Calculated properties

When Mg2Zn4S5Se [Pmm2] is calculated with r2SCAN+SOC, the atomic volume is 17 Å^3/atom.
When Ba4ZnCd3Sn4 [Imm2] is calculated with HISS, the atomic volume is 34 Å^3/atom.
We ran MACE-MPA-0 (machine-learned potential) on monoclinic YO2 [C2/m] and found that its atomic volume is 13 Å^3/atom. Measurements on YO2 (P21/c) find a volume of 17.16 Å³/atom (diffraction).
We ran vdW-DF2 on trigonal Ba2SrBi2 [P-3m1] and found that its atomic volume is 48 Å^3/atom.
We ran r2SCAN+rVV10 on PdCoO2 delafossite (under 10 GPa pressure) and found that its atomic volume is 10 Å^3/atom.
We ran r2SCAN+rVV10 on rhombohedral FrIrF6 [R-3] and found that its atomic volume is 17 Å^3/atom.
We ran r2SCAN+D3(BJ) on triclinic BaSrZnCd3Al2Si2 [P1] and found that its atomic volume is 23 Å^3/atom.
When hexagonal Ir2B [P6_3/mmc] is calculated with LDA, the atomic volume is 12 Å^3/atom.
When SrPdSb [P-6m2] is calculated with TM, the atomic volume is 26 Å^3/atom.
When tetragonal AlAsSiO [P4/nmm] is calculated with HSE06, the atomic volume is 16 Å^3/atom.
When hexagonal Nb4InC2O [P-6m2] is calculated with r²SCAN, the atomic volume is 14 Å^3/atom.
We ran TM on tetragonal Sc2AlN3 [I4/mmm] ((001) plane strained biaxially by +1%) and found that its atomic volume is 11 Å^3/atom.